Relaxed structures from a DFT study of Co on Hf's site in HfO2 (Pca21)

They can include metastable forms and reference structures, such as a clean host or a free molecule. Learned potentials proposed many of the starting structures, and made any amorphous part.

A periodic cell (CoHf31O64, charge +3, net moment 2 μB), relaxed in HSE06 with forces of up to 0.20 eV/Å left:
96
Lattice="10.4923 0 0 5.2462 -10.0601 0 5.2462 0 -10.1175" pbc="T T T"
Hf 15.955 -8.879 -10.07
Hf 13.289 -6.25 -10.104
Hf 10.698 -3.922 -10.105
Hf 13.25 -1.255 -10.07
Hf 18.459 -6.175 -10.025
Hf 8.17 -1.321 -9.988
Co 10.806 -8.793 -9.78
O 6.671 -0.075 -9.07
O 19.899 -9.748 -8.916
O 14.518 -4.846 -8.864
O 14.626 -9.913 -8.84
O 11.903 -5.259 -8.841
O 17.123 -5.171 -8.832
O 9.269 -4.813 -8.847
O 11.991 -0.164 -8.795
O 16.498 -7.837 -8.363
O 6.031 -2.776 -8.383
O 11.218 -7.914 -8.29
O 13.859 -7.217 -8.326
O 11.25 -2.851 -8.348
O 13.87 -2.151 -8.332
O 8.559 -7.119 -8.216
O 8.643 -2.159 -8.204
Hf 13.039 -8.903 -7.601
Hf 10.314 -6.164 -7.555
Hf 15.579 -6.185 -7.565
Hf 12.963 -3.862 -7.579
Hf 5.096 -1.142 -7.627
Hf 18.238 -8.831 -7.545
Hf 7.694 -3.854 -7.54
Hf 10.43 -1.18 -7.505
O 6.514 -0.192 -6.429
O 9.117 -9.864 -6.349
O 14.376 -9.865 -6.326
O 6.472 -5.197 -6.315
O 11.74 -5.214 -6.323
O 9.116 -4.822 -6.322
O 14.344 -4.842 -6.324
O 11.745 -0.165 -6.221
O 7.17 -7.879 -5.76
O 12.43 -7.903 -5.819
O 9.802 -7.188 -5.773
O 15.049 -7.208 -5.785
O 7.161 -2.853 -5.776
O 12.414 -2.831 -5.819
O 4.548 -2.139 -5.818
O 9.823 -2.155 -5.729
Hf 10.672 -8.901 -5.108
Hf 8.051 -6.189 -5.071
Hf 13.295 -6.215 -5.071
Hf 10.689 -3.871 -5.065
Hf 5.407 -3.81 -5.051
Hf 8.046 -1.16 -5.095
Hf 15.912 -8.865 -5.001
Hf 13.303 -1.168 -5.026
O 14.507 -9.889 -3.789
O 9.283 -9.842 -3.796
O 6.647 -5.223 -3.794
O 11.925 -5.244 -3.784
O 9.287 -4.841 -3.795
O 14.533 -4.848 -3.802
O 6.629 -0.203 -3.845
O 11.921 -0.224 -3.575
O 5.998 -7.857 -3.257
O 11.208 -7.875 -3.296
O 8.587 -7.175 -3.258
O 13.878 -7.224 -3.256
O 11.234 -2.913 -3.281
O 3.371 -2.227 -3.302
O 8.566 -2.207 -3.296
O 5.96 -2.871 -3.23
Hf 12.881 -8.85 -2.618
Hf 5.109 -6.176 -2.608
Hf 10.26 -1.318 -2.615
Hf 7.744 -8.797 -2.522
Hf 10.335 -6.181 -2.537
Hf 7.703 -3.886 -2.533
Hf 12.972 -3.885 -2.528
Hf 5.045 -1.188 -2.532
O 8.882 -10.027 -1.272
O 14.236 -9.922 -1.275
O 6.455 -5.318 -1.251
O 9.074 -4.893 -1.259
O 6.443 -0.17 -1.262
O 15.64 -9.757 -1.172
O 11.688 -5.19 -1.233
O 3.84 -4.993 -1.249
O 12.497 -7.862 -0.76
O 9.724 -7.318 -0.795
O 1.868 -2.748 -0.817
O 9.745 -2.187 -0.78
O 7.171 -2.91 -0.725
O 4.558 -2.261 -0.729
O 7.053 -8.033 -0.62
O 4.579 -7.398 -0.467
Hf 10.641 -3.834 0

A periodic cell (CoHf31O64, charge +1, net moment 2 μB), relaxed in HSE06 with forces of up to 0.25 eV/Å left:
96
Lattice="10.4923 0 0 5.2462 -10.0601 0 5.2462 0 -10.1175" pbc="T T T"
Hf 15.915 -8.876 -10.1
Hf 13.283 -6.184 -10.081
Hf 10.668 -3.871 -10.114
Hf 8.041 -1.194 -10.114
Hf 18.451 -6.182 -10.034
Co 10.941 -8.937 -9.859
O 19.972 -9.846 -9.013
O 14.576 -9.873 -8.862
O 6.698 -0.112 -8.857
O 11.896 -5.216 -8.829
O 17.141 -5.192 -8.83
O 9.273 -4.824 -8.845
O 14.518 -4.824 -8.843
O 11.977 -0.139 -8.838
O 11.199 -7.919 -8.325
O 16.47 -7.837 -8.332
O 8.596 -7.168 -8.29
O 13.831 -7.177 -8.283
O 5.975 -2.825 -8.332
O 11.215 -2.835 -8.344
O 8.574 -2.13 -8.303
O 13.836 -2.124 -8.296
Hf 13.001 -8.862 -7.553
Hf 18.214 -8.84 -7.579
Hf 10.322 -6.176 -7.562
Hf 15.565 -6.182 -7.554
Hf 7.707 -3.821 -7.56
Hf 12.947 -3.822 -7.569
Hf 10.357 -1.164 -7.576
Hf 5.093 -1.149 -7.616
O 9.098 -9.855 -6.381
O 14.36 -9.858 -6.337
O 6.462 -5.197 -6.313
O 11.706 -5.196 -6.304
O 9.084 -4.843 -6.321
O 14.324 -4.825 -6.311
O 6.49 -0.182 -6.343
O 11.724 -0.178 -6.299
O 7.161 -7.874 -5.803
O 12.4 -7.87 -5.794
O 9.781 -7.199 -5.776
O 15.032 -7.191 -5.769
O 7.156 -2.849 -5.779
O 12.4 -2.84 -5.783
O 9.787 -2.176 -5.812
O 4.537 -2.138 -5.784
Hf 10.658 -8.896 -5.064
Hf 5.407 -3.818 -5.058
Hf 8.053 -1.164 -5.067
Hf 13.286 -1.157 -5.054
Hf 15.913 -8.883 -5.05
Hf 8.038 -6.202 -5.045
Hf 13.276 -6.191 -5.043
Hf 10.662 -3.834 -5.022
O 9.257 -9.862 -3.815
O 14.518 -9.865 -3.837
O 6.635 -5.216 -3.79
O 11.905 -5.222 -3.773
O 9.272 -4.861 -3.794
O 14.527 -4.832 -3.789
O 6.635 -0.206 -3.809
O 11.893 -0.199 -3.726
O 5.967 -7.87 -3.285
O 11.176 -7.888 -3.263
O 3.318 -2.189 -3.27
O 8.593 -2.207 -3.307
O 8.537 -7.203 -3.21
O 13.847 -7.21 -3.236
O 5.947 -2.863 -3.242
O 11.2 -2.869 -3.223
Hf 12.928 -8.902 -2.553
Hf 5.103 -6.189 -2.602
Hf 7.642 -8.88 -2.476
Hf 10.303 -6.213 -2.525
Hf 12.932 -3.863 -2.511
Hf 7.704 -3.844 -2.53
Hf 5.045 -1.172 -2.539
Hf 10.277 -1.142 -2.49
O 14.126 -10.057 -1.417
O 9.009 -9.915 -1.272
O 9.059 -4.857 -1.257
O 6.354 -0.168 -1.25
O 6.432 -5.275 -1.248
O 11.674 -5.229 -1.234
O 3.834 -5.038 -1.246
O 1.082 -0.08 -1.143
O 4.498 -2.237 -0.755
O 12.493 -7.88 -0.723
O 9.752 -7.23 -0.725
O 1.914 -2.863 -0.729
O 7.148 -2.87 -0.738
O 9.763 -2.214 -0.739
O 7.114 -7.923 -0.582
O 4.752 -7.616 -0.64
Hf 10.639 -3.847 0
Hf 8.036 -1.173 -0.021

A periodic cell (CoHf31O64, net moment 1 μB), relaxed in HSE06 with forces of up to 0.18 eV/Å left:
96
Lattice="10.4923 0 0 5.2462 -10.0601 0 5.2462 0 -10.1175" pbc="T T T"
Hf 15.889 -8.877 -10.105
Hf 18.55 -6.275 -10.059
Hf 13.284 -6.176 -10.079
Hf 10.672 -3.859 -10.108
Hf 8.012 -1.179 -10.1
Co 10.901 -8.783 -9.929
O 19.881 -9.788 -8.99
O 14.54 -9.872 -8.858
O 11.932 -0.163 -8.851
O 6.652 -0.069 -8.902
O 11.919 -5.195 -8.819
O 17.178 -5.215 -8.846
O 9.3 -4.822 -8.826
O 14.541 -4.826 -8.834
O 11.203 -7.87 -8.338
O 16.467 -7.866 -8.323
O 13.84 -7.18 -8.289
O 5.987 -2.811 -8.347
O 11.22 -2.834 -8.332
O 8.569 -2.141 -8.31
O 13.837 -2.123 -8.29
O 8.584 -7.16 -8.25
Hf 5.083 -1.116 -7.652
Hf 12.983 -8.864 -7.578
Hf 18.227 -8.872 -7.608
Hf 10.327 -6.166 -7.55
Hf 15.586 -6.196 -7.563
Hf 7.703 -3.844 -7.569
Hf 12.958 -3.822 -7.556
Hf 10.346 -1.163 -7.588
O 9.106 -9.86 -6.369
O 6.485 -0.182 -6.362
O 14.35 -9.864 -6.345
O 6.454 -5.203 -6.309
O 11.704 -5.192 -6.298
O 9.075 -4.845 -6.306
O 14.325 -4.838 -6.3
O 11.731 -0.19 -6.318
O 7.175 -7.891 -5.798
O 12.406 -7.873 -5.801
O 9.793 -7.197 -5.762
O 15.036 -7.209 -5.778
O 7.158 -2.859 -5.779
O 12.405 -2.845 -5.773
O 4.548 -2.156 -5.803
O 9.792 -2.177 -5.818
Hf 10.665 -8.897 -5.066
Hf 15.922 -8.896 -5.063
Hf 8.053 -1.175 -5.068
Hf 13.303 -1.167 -5.061
Hf 8.034 -6.217 -5.034
Hf 13.298 -6.203 -5.03
Hf 5.406 -3.837 -5.037
Hf 10.659 -3.834 -5.015
O 9.268 -9.872 -3.808
O 14.532 -9.875 -3.839
O 6.655 -5.227 -3.771
O 11.915 -5.226 -3.778
O 9.287 -4.873 -3.783
O 14.545 -4.868 -3.759
O 6.648 -0.206 -3.812
O 11.906 -0.212 -3.75
O 5.965 -7.887 -3.287
O 11.177 -7.89 -3.273
O 3.332 -2.206 -3.283
O 8.6 -2.224 -3.322
O 8.542 -7.211 -3.209
O 13.834 -7.218 -3.223
O 5.953 -2.862 -3.241
O 11.201 -2.874 -3.224
Hf 7.637 -8.891 -2.48
Hf 12.923 -8.907 -2.534
Hf 5.105 -6.257 -2.491
Hf 10.315 -6.218 -2.517
Hf 7.705 -3.857 -2.529
Hf 12.947 -3.88 -2.513
Hf 5.046 -1.183 -2.531
Hf 10.282 -1.149 -2.482
O 8.856 -0.031 -1.426
O 8.988 -9.927 -1.271
O 6.333 -0.165 -1.256
O 6.463 -5.244 -1.234
O 11.699 -5.231 -1.249
O 3.839 -4.975 -1.226
O 9.075 -4.85 -1.249
O 1.031 -0.015 -1.192
O 1.907 -2.834 -0.754
O 12.406 -7.896 -0.725
O 9.741 -7.225 -0.729
O 7.15 -2.856 -0.743
O 4.497 -2.221 -0.739
O 9.776 -2.213 -0.716
O 7.14 -7.92 -0.594
O 4.66 -7.44 -0.625
Hf 10.67 -3.862 -0.003
Hf 8.031 -1.171 -0.009

A periodic cell (CoHf31O64, charge -1, net moment 4 μB), relaxed in HSE06 with forces of up to 0.31 eV/Å left:
96
Lattice="10.4923 0 0 5.2462 -10.0601 0 5.2462 0 -10.1175" pbc="T T T"
Hf 13.284 -6.202 -10.101
Hf 18.536 -6.24 -10.084
Hf 10.661 -3.85 -10.112
Hf 15.912 -3.862 -10.107
Co 10.772 -8.682 -9.997
O 14.515 -9.868 -8.868
O 19.775 -9.828 -8.922
O 11.889 -0.191 -8.867
O 11.914 -5.208 -8.837
O 17.162 -5.224 -8.843
O 9.285 -4.831 -8.845
O 14.537 -4.839 -8.837
O 6.654 -0.154 -8.843
O 16.454 -7.889 -8.313
O 8.569 -7.168 -8.261
O 13.837 -7.197 -8.298
O 11.206 -2.854 -8.315
O 5.958 -2.844 -8.314
O 8.57 -2.159 -8.306
O 13.831 -2.155 -8.3
O 11.214 -7.866 -8.215
Hf 5.081 -1.113 -7.65
Hf 12.943 -8.883 -7.583
Hf 18.219 -8.899 -7.627
Hf 10.322 -6.182 -7.557
Hf 15.578 -6.208 -7.573
Hf 7.7 -3.842 -7.579
Hf 12.955 -3.839 -7.574
Hf 10.32 -1.168 -7.605
O 9.104 -9.857 -6.348
O 14.35 -9.87 -6.343
O 6.453 -5.21 -6.312
O 11.708 -5.208 -6.3
O 9.074 -4.835 -6.306
O 14.325 -4.841 -6.31
O 6.469 -0.189 -6.326
O 11.73 -0.197 -6.344
O 7.179 -7.896 -5.792
O 15.044 -7.197 -5.769
O 7.167 -2.862 -5.772
O 12.413 -2.858 -5.769
O 4.545 -2.159 -5.794
O 9.798 -2.17 -5.799
O 12.432 -7.901 -5.74
O 9.8 -7.185 -5.744
Hf 10.669 -8.89 -5.054
Hf 15.928 -8.899 -5.075
Hf 5.412 -3.837 -5.054
Hf 8.054 -1.172 -5.063
Hf 13.301 -1.167 -5.068
Hf 8.037 -6.218 -5.041
Hf 13.294 -6.207 -5.033
Hf 10.661 -3.84 -5.026
O 9.275 -9.879 -3.804
O 14.533 -9.868 -3.833
O 6.656 -5.224 -3.777
O 11.913 -5.221 -3.777
O 9.285 -4.859 -3.784
O 14.543 -4.853 -3.778
O 6.656 -0.203 -3.797
O 11.9 -0.19 -3.807
O 5.952 -7.889 -3.269
O 3.323 -2.186 -3.264
O 8.589 -2.207 -3.298
O 11.181 -7.897 -3.245
O 8.558 -7.208 -3.226
O 13.827 -7.201 -3.217
O 5.946 -2.863 -3.246
O 11.198 -2.869 -3.224
Hf 7.654 -8.901 -2.491
Hf 12.942 -8.907 -2.529
Hf 5.091 -6.223 -2.515
Hf 10.314 -6.217 -2.517
Hf 12.943 -3.862 -2.504
Hf 7.702 -3.848 -2.523
Hf 5.061 -1.177 -2.525
Hf 10.316 -1.142 -2.489
O 14.19 -10.027 -1.387
O 9.064 -9.877 -1.27
O 11.699 -5.234 -1.251
O 9.07 -4.849 -1.256
O 1.205 -0.195 -1.255
O 6.394 -0.177 -1.265
O 6.447 -5.232 -1.245
O 3.834 -4.916 -1.249
O 7.176 -7.894 -0.683
O 12.42 -7.905 -0.71
O 4.583 -7.322 -0.654
O 9.79 -7.196 -0.711
O 1.928 -2.881 -0.706
O 7.153 -2.856 -0.733
O 4.51 -2.192 -0.735
O 9.785 -2.205 -0.715
Hf 10.646 -8.89 -0.003
Hf 8.046 -1.155 -0.008
Hf 2.741 -1.141 -0.01

A periodic cell (CoHf31O64, charge -2, net moment 3 μB), relaxed in HSE06 with forces of up to 0.12 eV/Å left:
96
Lattice="10.4923 0 0 5.2462 -10.0601 0 5.2462 0 -10.1175" pbc="T T T"
Hf 13.261 -6.229 -10.115
Hf 18.577 -6.25 -10.11
Hf 15.915 -3.878 -10.103
Hf 10.65 -3.845 -10.109
Hf 13.301 -1.158 -10.113
Co 10.705 -8.823 -10.003
O 14.503 -9.877 -8.864
O 19.732 -9.875 -8.867
O 11.872 -0.209 -8.864
O 11.907 -5.216 -8.848
O 17.15 -5.237 -8.843
O 9.284 -4.844 -8.842
O 14.528 -4.846 -8.837
O 6.66 -0.237 -8.8
O 16.448 -7.909 -8.303
O 8.566 -7.186 -8.272
O 13.836 -7.215 -8.316
O 5.947 -2.877 -8.296
O 11.203 -2.867 -8.298
O 8.579 -2.19 -8.302
O 13.826 -2.184 -8.294
O 11.231 -7.872 -8.192
Hf 12.911 -8.893 -7.591
Hf 18.217 -8.915 -7.624
Hf 10.329 -6.219 -7.572
Hf 15.575 -6.217 -7.59
Hf 7.696 -3.865 -7.583
Hf 12.951 -3.862 -7.576
Hf 10.306 -1.178 -7.602
Hf 5.08 -1.136 -7.629
O 9.095 -9.871 -6.326
O 14.337 -9.884 -6.339
O 6.451 -5.227 -6.313
O 11.709 -5.222 -6.309
O 14.33 -4.851 -6.311
O 9.074 -4.845 -6.304
O 6.457 -0.198 -6.297
O 11.725 -0.21 -6.345
O 7.181 -7.903 -5.795
O 15.039 -7.21 -5.789
O 7.169 -2.869 -5.771
O 12.419 -2.872 -5.761
O 4.546 -2.176 -5.775
O 9.798 -2.178 -5.788
O 12.438 -7.915 -5.724
O 9.804 -7.193 -5.745
Hf 15.925 -8.905 -5.084
Hf 8.053 -1.18 -5.052
Hf 13.301 -1.176 -5.056
Hf 10.669 -8.89 -5.043
Hf 8.038 -6.223 -5.041
Hf 13.301 -6.217 -5.037
Hf 5.418 -3.861 -5.04
Hf 10.663 -3.855 -5.037
O 9.287 -9.893 -3.798
O 14.541 -9.872 -3.821
O 6.685 -5.205 -3.787
O 11.912 -5.226 -3.787
O 9.296 -4.857 -3.781
O 14.542 -4.864 -3.774
O 6.669 -0.2 -3.782
O 11.898 -0.189 -3.813
O 5.952 -7.879 -3.306
O 8.578 -7.217 -3.25
O 8.586 -2.199 -3.281
O 11.187 -7.904 -3.233
O 13.812 -7.21 -3.241
O 5.948 -2.855 -3.244
O 11.194 -2.868 -3.231
O 3.323 -2.183 -3.246
Hf 7.646 -8.886 -2.485
Hf 12.956 -8.908 -2.512
Hf 5.073 -6.261 -2.457
Hf 10.316 -6.221 -2.516
Hf 7.702 -3.852 -2.517
Hf 12.94 -3.864 -2.509
Hf 5.068 -1.172 -2.517
Hf 10.329 -1.145 -2.484
O 14.228 -10.001 -1.353
O 9.079 -9.858 -1.264
O 6.443 -5.188 -1.257
O 11.704 -5.236 -1.263
O 9.067 -4.859 -1.257
O 1.258 -0.239 -1.277
O 6.414 -0.184 -1.259
O 3.828 -4.83 -1.25
O 7.165 -7.831 -0.785
O 12.401 -7.913 -0.706
O 4.511 -7.2 -0.729
O 9.799 -7.193 -0.707
O 1.922 -2.888 -0.696
O 7.152 -2.849 -0.721
O 4.522 -2.165 -0.717
O 9.787 -2.212 -0.71
Hf 10.644 -8.894 0
Hf 2.741 -1.144 -0.005

A periodic cell (CoHf31O64, charge -3, net moment 2 μB), relaxed in HSE06 with forces of up to 0.19 eV/Å left:
96
Lattice="10.4923 0 0 5.2462 -10.0601 0 5.2462 0 -10.1175" pbc="T T T"
Hf 15.911 -3.877 -10.107
Co 10.928 -8.327 -9.73
O 14.499 -9.872 -8.884
O 9.256 -4.819 -8.866
O 11.839 -0.218 -8.892
O 19.658 -9.886 -8.847
O 11.883 -5.231 -8.832
O 17.129 -5.237 -8.848
O 14.514 -4.851 -8.847
O 6.666 -0.217 -8.817
O 16.422 -7.915 -8.3
O 8.539 -7.16 -8.259
O 13.778 -7.21 -8.301
O 5.94 -2.862 -8.302
O 11.195 -2.877 -8.301
O 8.572 -2.181 -8.293
O 13.83 -2.203 -8.308
O 11.135 -7.985 -7.772
Hf 18.209 -8.919 -7.65
Hf 5.074 -1.096 -7.665
Hf 12.921 -8.921 -7.571
Hf 10.3 -6.205 -7.555
Hf 15.56 -6.214 -7.6
Hf 7.681 -3.859 -7.601
Hf 12.95 -3.866 -7.586
Hf 10.305 -1.18 -7.628
O 14.361 -9.891 -6.356
O 11.742 -0.214 -6.384
O 9.113 -9.847 -6.331
O 6.444 -5.229 -6.324
O 11.716 -5.236 -6.299
O 9.076 -4.839 -6.323
O 14.332 -4.842 -6.324
O 6.487 -0.248 -6.298
O 7.191 -7.904 -5.797
O 15.048 -7.197 -5.794
O 7.183 -2.888 -5.765
O 12.423 -2.875 -5.766
O 4.553 -2.168 -5.793
O 9.81 -2.177 -5.793
O 9.808 -7.137 -5.662
O 12.514 -7.972 -5.605
Hf 10.692 -8.872 -5.085
Hf 15.933 -8.906 -5.11
Hf 5.417 -3.85 -5.056
Hf 8.058 -1.184 -5.061
Hf 13.315 -1.171 -5.084
Hf 8.033 -6.221 -5.037
Hf 13.306 -6.209 -5.032
Hf 10.667 -3.854 -5.035
O 11.888 -0.184 -3.879
O 9.288 -9.88 -3.821
O 14.535 -9.86 -3.845
O 6.68 -5.196 -3.788
O 11.91 -5.222 -3.783
O 14.54 -4.855 -3.793
O 9.289 -4.843 -3.787
O 6.661 -0.208 -3.79
O 5.946 -7.881 -3.33
O 3.322 -2.173 -3.267
O 8.583 -2.202 -3.295
O 11.165 -7.916 -3.212
O 8.567 -7.202 -3.241
O 13.808 -7.184 -3.22
O 5.939 -2.851 -3.249
O 11.186 -2.864 -3.233
Hf 7.646 -8.913 -2.529
Hf 12.953 -8.902 -2.533
Hf 5.075 -6.253 -2.479
Hf 10.305 -6.222 -2.523
Hf 7.699 -3.844 -2.519
Hf 12.935 -3.846 -2.513
Hf 5.069 -1.155 -2.534
Hf 10.326 -1.126 -2.485
O 14.203 -10.028 -1.398
O 1.371 -0.358 -1.394
O 9.11 -9.825 -1.282
O 6.443 -5.183 -1.257
O 11.707 -5.238 -1.269
O 3.834 -4.787 -1.274
O 9.063 -4.849 -1.264
O 6.419 -0.178 -1.277
O 7.208 -7.823 -0.867
O 4.508 -7.135 -0.754
O 12.415 -7.916 -0.699
O 9.809 -7.164 -0.683
O 1.935 -2.913 -0.672
O 7.149 -2.843 -0.725
O 9.796 -2.204 -0.715
O 4.526 -2.147 -0.723
Hf 10.645 -8.89 -0.022
Hf 7.992 -6.237 -0.003
Hf 13.334 -6.23 -0.013
Hf 5.397 -3.838 -0.006
Hf 2.736 -1.123 -0.028
Hf 8.062 -1.138 -0.006

A periodic cell (CoHf31O64, charge -4, net moment 1 μB), relaxed in HSE06 with forces of up to 0.11 eV/Å left:
96
Lattice="10.4923 0 0 5.2462 -10.0601 0 5.2462 0 -10.1175" pbc="T T T"
Hf 13.169 -6.269 -10.056
Hf 15.896 -3.903 -10.107
Hf 10.64 -3.83 -10.111
Co 10.979 -7.884 -9.651
O 14.478 -9.874 -8.895
O 17.132 -5.254 -8.859
O 9.243 -4.797 -8.863
O 11.824 -0.217 -8.897
O 19.639 -9.907 -8.844
O 11.928 -5.1 -8.812
O 14.527 -4.87 -8.842
O 6.675 -0.311 -8.787
O 16.407 -7.934 -8.298
O 8.521 -7.166 -8.256
O 5.928 -2.897 -8.289
O 11.203 -2.84 -8.288
O 8.581 -2.193 -8.299
O 13.843 -2.206 -8.324
O 13.768 -7.2 -8.247
O 11.085 -8.077 -7.757
Hf 18.212 -8.932 -7.656
Hf 5.081 -1.097 -7.673
Hf 12.891 -8.945 -7.592
Hf 10.335 -6.212 -7.601
Hf 15.573 -6.22 -7.607
Hf 7.685 -3.871 -7.61
Hf 12.977 -3.836 -7.564
Hf 10.292 -1.173 -7.63
O 14.347 -9.899 -6.359
O 11.742 -0.225 -6.389
O 9.109 -9.861 -6.33
O 6.456 -5.237 -6.329
O 11.731 -5.239 -6.304
O 9.082 -4.833 -6.324
O 14.353 -4.84 -6.323
O 6.478 -0.258 -6.276
O 7.19 -7.917 -5.816
O 15.051 -7.196 -5.801
O 7.181 -2.889 -5.771
O 4.54 -2.183 -5.801
O 9.809 -2.174 -5.784
O 9.807 -7.149 -5.682
O 12.418 -2.881 -5.743
O 12.499 -7.973 -5.626
Hf 10.688 -8.871 -5.085
Hf 15.922 -8.913 -5.133
Hf 8.045 -6.231 -5.059
Hf 13.299 -6.214 -5.058
Hf 5.425 -3.858 -5.062
Hf 8.051 -1.186 -5.051
Hf 13.314 -1.174 -5.079
Hf 10.658 -3.871 -5.041
O 11.882 -0.195 -3.887
O 9.297 -9.904 -3.828
O 14.546 -9.873 -3.846
O 6.694 -5.196 -3.797
O 11.908 -5.227 -3.789
O 9.293 -4.862 -3.786
O 14.542 -4.858 -3.799
O 6.678 -0.195 -3.776
O 5.947 -7.886 -3.393
O 8.58 -7.23 -3.279
O 13.799 -7.19 -3.282
O 5.938 -2.848 -3.263
O 3.318 -2.181 -3.255
O 8.582 -2.217 -3.295
O 11.165 -7.916 -3.206
O 11.185 -2.881 -3.225
Hf 7.631 -8.92 -2.545
Hf 12.968 -8.883 -2.515
Hf 5.082 -6.273 -2.511
Hf 10.283 -6.233 -2.502
Hf 7.697 -3.858 -2.51
Hf 12.935 -3.868 -2.51
Hf 5.077 -1.157 -2.532
Hf 10.326 -1.142 -2.481
O 1.362 -0.358 -1.396
O 8.94 0 -1.409
O 9.092 -9.826 -1.291
O 11.7 -5.252 -1.272
O 6.401 -5.166 -1.26
O 9.043 -4.859 -1.262
O 3.837 -4.815 -1.265
O 6.404 -0.171 -1.275
O 7.129 -7.766 -0.986
O 4.41 -7.268 -0.92
O 12.375 -7.908 -0.695
O 9.755 -7.184 -0.671
O 1.929 -2.928 -0.672
O 7.135 -2.833 -0.74
O 9.793 -2.218 -0.712
O 4.518 -2.144 -0.726
Hf 10.626 -8.897 -0.025
Hf 13.373 -6.253 -0.005
Hf 2.717 -1.13 -0.036
Hf 8.052 -1.139 -0.006

A periodic cell (CoHf31O64, charge -5), relaxed in HSE06 with forces of up to 0.14 eV/Å left:
96
Lattice="10.4923 0 0 5.2462 -10.0601 0 5.2462 0 -10.1175" pbc="T T T"
Hf 15.878 -3.902 -10.108
Hf 10.624 -3.798 -10.094
Hf 13.143 -6.379 -9.93
Co 11.36 -7.886 -9.698
O 14.478 -9.894 -8.917
O 9.26 -4.834 -8.863
O 11.815 -0.21 -8.914
O 19.623 -9.93 -8.831
O 17.13 -5.249 -8.848
O 11.904 -5.101 -8.798
O 14.521 -4.862 -8.822
O 6.653 -0.437 -8.77
O 16.405 -7.923 -8.311
O 8.514 -7.147 -8.252
O 5.908 -2.934 -8.264
O 11.212 -2.833 -8.279
O 8.599 -2.228 -8.328
O 13.832 -2.224 -8.319
O 13.825 -7.13 -8.074
O 10.985 -8.09 -7.854
Hf 12.828 -8.893 -7.704
Hf 18.219 -8.926 -7.672
Hf 5.071 -1.123 -7.658
Hf 10.343 -6.23 -7.611
Hf 15.589 -6.204 -7.569
Hf 7.681 -3.863 -7.604
Hf 12.977 -3.86 -7.557
Hf 10.28 -1.171 -7.641
O 14.345 -9.89 -6.399
O 11.755 -0.241 -6.415
O 9.104 -9.862 -6.33
O 11.728 -5.253 -6.296
O 6.476 -5.234 -6.295
O 9.094 -4.833 -6.332
O 14.36 -4.828 -6.281
O 6.465 -0.23 -6.29
O 7.197 -7.92 -5.837
O 15.085 -7.184 -5.751
O 7.183 -2.878 -5.778
O 4.551 -2.195 -5.775
O 9.811 -2.177 -5.791
O 9.814 -7.149 -5.719
O 12.423 -2.888 -5.742
O 12.476 -7.937 -5.642
Hf 15.914 -8.933 -5.174
Hf 10.691 -8.863 -5.095
Hf 8.053 -6.232 -5.067
Hf 8.051 -1.168 -5.086
Hf 13.32 -1.185 -5.091
Hf 13.345 -6.23 -5.012
Hf 5.43 -3.879 -5.013
Hf 10.669 -3.876 -5.044
O 14.536 -9.883 -3.872
O 11.879 -0.216 -3.91
O 9.293 -9.909 -3.841
O 6.739 -5.203 -3.768
O 11.932 -5.23 -3.778
O 9.313 -4.878 -3.799
O 6.668 -0.199 -3.795
O 14.588 -4.887 -3.746
O 16.41 -7.922 -3.462
O 8.605 -7.262 -3.33
O 5.944 -2.832 -3.257
O 3.31 -2.192 -3.261
O 8.576 -2.219 -3.309
O 11.166 -7.908 -3.215
O 13.835 -7.21 -3.2
O 11.181 -2.885 -3.226
Hf 7.602 -8.915 -2.592
Hf 12.941 -8.894 -2.532
Hf 10.261 -6.228 -2.494
Hf 7.703 -3.857 -2.475
Hf 12.953 -3.885 -2.504
Hf 5.059 -1.16 -2.546
Hf 10.31 -1.149 -2.5
Hf 5.185 -6.383 -2.348
O 14.172 -10.051 -1.424
O 1.337 -0.319 -1.412
O 9.059 -9.797 -1.314
O 6.945 -7.529 -1.272
O 11.691 -5.266 -1.26
O 9.085 -4.825 -1.277
O 6.38 -0.167 -1.292
O 6.373 -5.062 -1.242
O 3.809 -4.825 -1.239
O 12.366 -7.913 -0.708
O 4.453 -7.231 -0.694
O 9.705 -7.212 -0.682
O 1.913 -2.918 -0.681
O 7.132 -2.793 -0.727
O 9.796 -2.2 -0.71
O 4.501 -2.13 -0.746
Hf 2.693 -1.108 -0.055
Hf 10.61 -8.901 -0.034
Hf 13.325 -6.244 -0.001
Hf 8.059 -1.127 0.001
